First-principles data

ordered Ga0.5Al0.5As (#8), uniaxial ε_[100] = +1.6%, ε⊥ = 0 / TPSS / calculated smallest direct gap 1.173 eV
wurtzite GaN (P63mc) / B3LYP / calculated smallest direct gap 3.630 eV; vs experimental value: band gap = 3.4 eV (wurtzite, optical)
Al3AsP2 (#44), -0.75% uniaxial strain parallel to [001] / HSE06@PBE / calculated smallest direct gap 2.276 eV
ordered Cs2Hg0.5Cd0.5Te (#166), +1% (0001) biaxial strain / HSE06@PBE / calculated smallest direct gap 2.364 eV
MgCd4ZnTe6 (Cm), +1% biaxial strain in the (001) plane / HSE06@PBE / calculated smallest direct gap 1.581 eV
GeN4Si2 (#11) / GGA-PBEsol / calculated smallest direct gap 3.683 eV
ordered Sn0.5Si0.5O2 (#65), ε_biax = +1% in the (001) plane, all other strains zero / GW (G0W0 from PBE) / calculated smallest direct gap 3.832 eV
MgPb2S2Se (#44), +0.5% (100) biaxial strain / HSE / calculated smallest direct gap 1.727 eV
BaSnZr2O6 (I-42m) / HSE06@PBE / calculated smallest direct gap 4.128 eV
BePS4Y3 (#215), ε_biax = -4.5% in the (001) plane, all other strains zero / GGA-PBE / calculated smallest direct gap 1.544 eV
Mo2S3Te, sheet, +3% biaxial strain in its plane / GGA-PBEsol / calculated smallest direct gap 1.303 eV
Mo2SSe2Te (P3m1) / GW (G0W0 from PBE) (remark: doubtful) / calculated smallest direct gap 1.181 eV
Te2MoO9 (Cmmm), on the lattice of W2MoO9 / MS2 / calculated smallest direct gap 1.609 eV
AgLiO6Sb2 (#155) / r²SCAN / calculated smallest direct gap 0.340 eV
cubic O3SrZr (#221), structure relaxed from Pmmm at 5 GPa / DFT-LDA / calculated smallest direct gap 3.502 eV
BrCu (#186) / HSE / calculated smallest direct gap 2.257 eV; vs experimental value: BrCu (zinc blende, F-43m): band gap = 2.91 eV (300 K)
LiAgO (C2/c), at 2.5 GPa / HSE / calculated smallest direct gap 2.115 eV
ClLaO (#129) / TPSS / calculated smallest direct gap 4.177 eV
PbTiO3 (P4mm) / WC / calculated smallest direct gap 1.849 eV
O2SnZn, 2D slab / GGA-PBE / calculated smallest direct gap 3.335 eV
Na3OCl (Pm-3m), +1% biaxial strain in the (111) plane / TASK / calculated smallest direct gap 4.651 eV
Al6AsP5 (#156) / HSE06@PBE / calculated smallest direct gap 3.015 eV
Bi2GeSb2Se7 (#156), -0.5% (0001) biaxial strain / rVV10 (remark: doubtful: the gap is so narrow that the bands may be crossed or inverted) / calculated smallest direct gap 0.111 eV
ordered Mg0.5Zn0.5O (#156), uniaxial ε_[0001] = +1.5%, ε⊥ = 0 / GLLB-SC / calculated smallest direct gap 3.566 eV; vs experimental value: Mg0.5Zn0.5O (alloy, P63mc): band gap = 4.5 eV (film)
YSc4In3N8 (Pm), -1% biaxial strain in the (001) plane / HSE / calculated smallest direct gap 2.251 eV
Ce3O8Zr (#12) / r²SCAN / calculated smallest direct gap 2.265 eV
ordered Al0.75In0.25N (#221) / GGA-PBE / calculated smallest direct gap 3.454 eV
InAl2As3 (I-4m2) / RPBE / calculated smallest direct gap 0.804 eV
GaSe, 2D slab / PBEsol+D3 / calculated smallest direct gap 2.288 eV
Ge2N4Si (#11), +2% (001) biaxial strain / HSE06@PBE / calculated smallest direct gap 4.468 eV
AlBGaN3 (#186) / HSE / calculated smallest direct gap 2.828 eV
AlAs3Ga2 (#186) / HSE06@PBE / calculated smallest direct gap 1.228 eV